Calculated properties

- LiGeNbO5 (space group Pnma), neutral O vacancy defect (VO) (site 1 of 4), 32 atoms per supercell: PBE maximum change in position of a host atom 0.416 angstrom
- Ru3Ga (space group P63/mmc), (0001) surface, 10.8 Å film: PET-OMAD-S (machine-learned potential) E_surf 2.0 J/m2
- 4H-SnS2 (space group P63mc): PBE+D3 (remark: doubtful: it includes the strain energy of another functional's geometry) enthalpy of formation -0.4 eV atom⁻¹ [experiment: SnS2 (P-3m1): formation enthalpy = -36.7 kcal/mol (298 K)]
- Sn4Pd (space group Ccce): PBE mean atomic volume 25 Å3/atom [experiment: volume = 23.55 Å³/atom (diffraction)]